Calculated properties

Compound	Symmetry	Case	Method	Computed max. energy gap near E_F [eV]	Computed energy gap between occupied and unoccupied states [eV]	measured
Pd₂GeO₆	-	neutral missing oxygen atom (next to 3 Pd) in a sheet, 27-atom cell	DFT (PBEsol)	0.867	0.867	-
InAlP₂	Pmm2, #25	neutral oxygen interstitial, 24-atom cell	LAK	2.041	2.041	In0.5Al0.5P (zincblende random alloy, F-43m): smallest direct gap 2.6 eV (film, low-temperature optical absorption)
delafossite AgInO₂	R-3m, #166	antimony dopant on an indium site, 25% Sb	DFT-LDA	0.928	0.928	undoped AgInO2 (α, delafossite, R-3m): band gap 1.92 eV
KTlCl₂	R-3m, #166	-	DD-r2SCANH	6.202	6.202	-
YAlO₃	R-3c, #167	-	DFT-LDA	5.037	5.037	-
Cd3Zn5S5Se3	P1	neutral Se vacancy (next to 4 Zn), 32-atom cell	HSE06 hybrid DFT	2.050	2.050	-
Sb₂Se₂Te	R3m, #160	zirconium dopant on an antimony site (next to 6 Se), 1 in 14	HSE06 hybrid DFT	0.750	0.000	-
KAlS₂	C2/c, #15	neutral missing sulfur atom, 32-atom cell	HSE06 hybrid DFT	3.275	3.275	-